Calculations on NaInTe2 (space group No. 72) with r2SCAN+rVV10 yield a mean atomic volume of 31 Å3/atom. In experiments on NaInTe2 (I4/mcm), the volume is 31.53 Å³/atom (diffraction). With DFT (r2SCAN), we obtain for MnP-type PdSi (space group No. 62) a mean atomic volume of 15 Å3/atom. In experiments on it, the volume is 14.65 Å³/atom (diffraction). With DFT (r2SCAN), we obtain for CsWF7 (space group Pa-3) a mean atomic volume of 17 Å3/atom. With hybrid DFT (HSE06), we obtain for Ba2V3O9 (space group No. 4) a mean atomic volume of 15 Å3/atom. As measured, it has a volume of 14.70 Å³/atom (diffraction). Calculations on SrRhBi2 (space group No. 129) with r2SCAN+rVV10 yield a mean atomic volume of 28 Å3/atom. Calculations on Mg16S15Br (space group No. 217) with DFT (PBEsol) yield a mean atomic volume of 23 Å3/atom. Calculations on ThFe2SiC (space group No. 63) (no spin) with r2SCAN+rVV10 yield a mean atomic volume of 14 Å3/atom. With DFT (r2SCAN), we obtain for LiMgSb (space group No. 216) a mean atomic volume of 21 Å3/atom. Calculations on Mg5Pt10Si16 (space group No. 216) with DFT (r2SCAN) yield a mean atomic volume of 16 Å3/atom. In experiments on it, the volume is 16.01 Å³/atom (diffraction). With DFT (r2SCAN), we obtain for Ti32ON40 (space group No. 87) (no spin) a mean atomic volume of 10 Å3/atom. Calculations on Hf3Te2 (space group No. 139) with rev-vdW-DF2 yield a mean atomic volume of 25 Å3/atom. Calculations on Ag13Zn2 (space group No. 12) with r2SCAN+rVV10 yield a mean atomic volume of 17 Å3/atom. With hybrid DFT (HSE06), we obtain for Ba8HfGe7O24 (space group No. 1) (no spin) a mean atomic volume of 17 Å3/atom. Calculations on Pt7Ge(SO4)8 (space group P-1) with HSEsol yield a mean atomic volume of 15 Å3/atom. With r2SCAN+U, we obtain for Sr16LaSc7W8O48 (space group No. 2) a mean atomic volume of 13 Å3/atom. With hybrid DFT (HSE06), we obtain for CdMn16Cr7O32 (space group No. 1) a mean atomic volume of 11 Å3/atom. With DFT (r2SCAN), we obtain for cubic LaTiO3 (space group Pm-3m) a mean atomic volume of 12 Å3/atom. Experimentally, it has a volume of 12.05 Å³/atom (diffraction). Calculations on Ti6IrGa (space group No. 200) with DFT (PBEsol) yield a mean atomic volume of 15 Å3/atom. With r2SCAN+rVV10, we obtain for HfTaB3 (space group No. 63) a mean atomic volume of 10 Å3/atom. With DFT (r2SCAN), we obtain for KMg4(PO4)3 (space group No. 2) a mean atomic volume of 12 Å3/atom. Calculations on ScNi6Ge4 (space group R-3m) with DFT (r2SCAN) yield a mean atomic volume of 13 Å3/atom. With DFT (r2SCAN), we obtain for NiRh8 (space group No. 139) a mean atomic volume of 13 Å3/atom. With r2SCAN+rVV10, we obtain for Li2SnS3 (space group No. 15) a mean atomic volume of 18 Å3/atom. Experiment gives it a volume of 18.06 Å³/atom (296 K, diffraction). With r2SCAN+D4, we obtain for GeSb4S7 (space group No. 164) a mean atomic volume of 24 Å3/atom. With hybrid DFT (HSE06), we obtain for HgZnSeS (space group No. 160) a mean atomic volume of 24 Å3/atom. Calculations on Pr7HfNi8Bi8 (space group F-43m) with hybrid DFT (HSE06) yield a mean atomic volume of 24 Å3/atom. Calculations on MgIn2Se2S2 (space group No. 166) with HSE06+D3 yield a mean atomic volume of 24 Å3/atom. Calculations on Ba8NiNb7O28 (space group No. 8) with HSEsol yield a mean atomic volume of 20 Å3/atom. Calculations on Bi2Mg4O9 (space group P-3c1) with DFT (r2SCAN) yield a mean atomic volume of 11 Å3/atom. Calculations on CuIn5Te8 (space group C2) with hybrid DFT (HSE06) yield a mean atomic volume of 35 Å3/atom. Calculations on Cu9SbAs2S12 (space group No. 121) with DFT (r2SCAN) yield a mean atomic volume of 19 Å3/atom. With PBE0, we obtain for monoclinic HfO2 a mean atomic volume of 12 Å3/atom. Experimentally, it has a volume of 11.53 Å³/atom (diffraction).